First-principles data

compound; space group; system; measured; theory; remark; mean atomic volume [Å³/atom]
Si4Ge3Sn; Cm, No. 8; (001) biaxial strain, ε = -2%; -; HSEsol; -; 22.3
Zn3InGaO6; R3m, No. 160; -; -; DFT (PBEsol); -; 11.7
CsRbTe2; Pmc21, No. 26; (001) biaxial strain, ε = -2%; -; HSE06 hybrid DFT; -; 43.2
Zn3BN3; P4/mmm, No. 123; -; -; AM05; -; 10.3
Y3N2; C2/m; -; -; r2SCAN meta-GGA; -; 18.4
TiTa; P21/m, No. 11; -; -; EAM (force field); -; 17.9
BaSnF6; R-3m, No. 166; -2% strain applied along the [11-20] axis; -; PBEsol+D3; -; 14.9
Nb2W5; R-3m, No. 166; (0001) biaxial strain, ε = -0.5%; -; r2SCAN meta-GGA; -; 16.3
Li2InAlSeS3; P1, No. 1; -; -; r2SCAN meta-GGA; -; 22.1
In2AlP3; P-3m1, No. 164; -; -; r²SCAN+rVV10; -; 19.0
TlBiS2; R-3m; at 0.5 GPa; TlBiS2 (R-3m) at ambient pressure: volume = 26.59 Å³/atom (295 K, diffraction); r2SCAN meta-GGA; -; 27.0
MgCaS2; R-3m, No. 166; -; -; DFT-LDA; -; 19.2
Hf3Pd; P4/mmm, No. 123; -; -; DFT (PBEsol); -; 19.4
TiAu3; P4/mmm, No. 123; -; -; DFT-LDA; -; 16.4
Zr2RuPd; Fm-3m; -; -; MS2; -; 17.7
MgZnSe2; P3m1, No. 156; external pressure of 1.5 GPa; -; DFT (PBEsol); -; 23.6
VAu; P4/nmm; at 16 GPa; -; HSE12s; doubtful; 14.8
K2MgCdBi2; P-4m2, No. 115; -; -; vdW-DF-C09; -; 32.2
Al5P2As3; I-4m2; -; -; PET-MAD-S 1.6 (machine-learned potential); -; 21.9
I2Br; C2, No. 5; -; -; PET-OMat-S+D3(BJ) (machine-learned potential); -; 39.2
cubic RbBH4; F-43m, No. 216; -; -; DFT (PBEsol); -; 13.4
HfSnPtSe6; R3; +1.2% biaxial strain in the (0001) plane; -; r²SCAN+rVV10; -; 25.2
Mg2OS; I-42d, No. 122; -; -; HSE06 hybrid DFT; -; 16.3
C3BrN; P21/m, No. 11; -; -; PET-MAD-S 1.6+D3(BJ) (machine-learned potential); -; 19.0
KNa2POS3; Cm, No. 8; external pressure of 1.5 GPa; -; r2SCAN meta-GGA; -; 20.7
BaGa2Si2; P-3m1, No. 164; -; -; r2SCAN meta-GGA; -; 23.9
Hf4PbGeAs6; I-42m, No. 121; -; -; rMS-RPBEl; -; 19.6
TaRuNiCu; Pmmm; -0.8% biaxial strain in the (001) plane; -; MS0; -; 12.9
LaSe2; C2/m; -; -; HSE06 hybrid DFT; -; 29.6
delafossite ScCuO2; R-3m, No. 166; -2.4% strain applied along the [0001] axis; unstrained ScCuO2 (R-3m): volume = 12.75 Å³/atom (diffraction); r2SCAN meta-GGA; -; 12.7
ZrTiW; Imma, No. 74; -; -; PET-OMat-S (machine-learned potential); -; 18.8
LaNiSi2; R-3m, No. 166; -; -; HSE06 hybrid DFT; -; 18.1